sphalerite (zinc sulphide), +0.8% uniaxial strain along [111]
functional: PET-OMat-S (machine-learned potential)
strain energy: 0.452 meV per atom
uniaxial stress (tension positive): 0.902 GPa

As2 Fe2 K1 (space group No. 139), -1% uniaxial strain along [100]
functional: PBEsol
density of states within about 0.2 eV of the Fermi energy: 0.840 states/eV per atom
spin polarization P close to the Fermi level: -64.73 %
highest spin moment of any atom: 0.827 Bohr magnetons
strain energy: 0.254 meV per atom
uniaxial stress (tension positive): -0.489 GPa

Br3 Cs1 I3 Rb1 Ti1 (space group No. 5)
functional: PET-OMAD-S (machine-learned potential)
remark: without LO-TO splitting
highest phonon wavenumber at q = 0 (without LO–TO splitting): 260 1/cm

Al1 As3 Ga3 Sb1 (space group No. 156)
functional: PBEsol
unit-cell edge length a: 4.082 Å
unit-cell parameter c: 13.48 Å
density ρ: 4.974 g/cm^3
average nearest-neighbor distance: 2.484 Å

Mg2 O6 Si1 Sn1 (space group No. 146)
functional: LAK
remark: doubtful
direction-averaged hole mass m_h (harmonic mean): 2.109 mₑ

InSb (indium antimonide) (space group No. 12)
functional: PET-OMAD-S (machine-learned potential)
atomic volume: 26.2 Å^3/atom
experimental value: InSb (F-43m): volume = 33.85 Å³/atom (diffraction)

In2CS (space group P3m1)
functional: HSE06
calculated minimum direct band gap: 0.473 eV

Au2 Cl1 I5 Rb2 (space group No. 8)
functional: mBJ
electron effective mass m*: 0.24 mₑ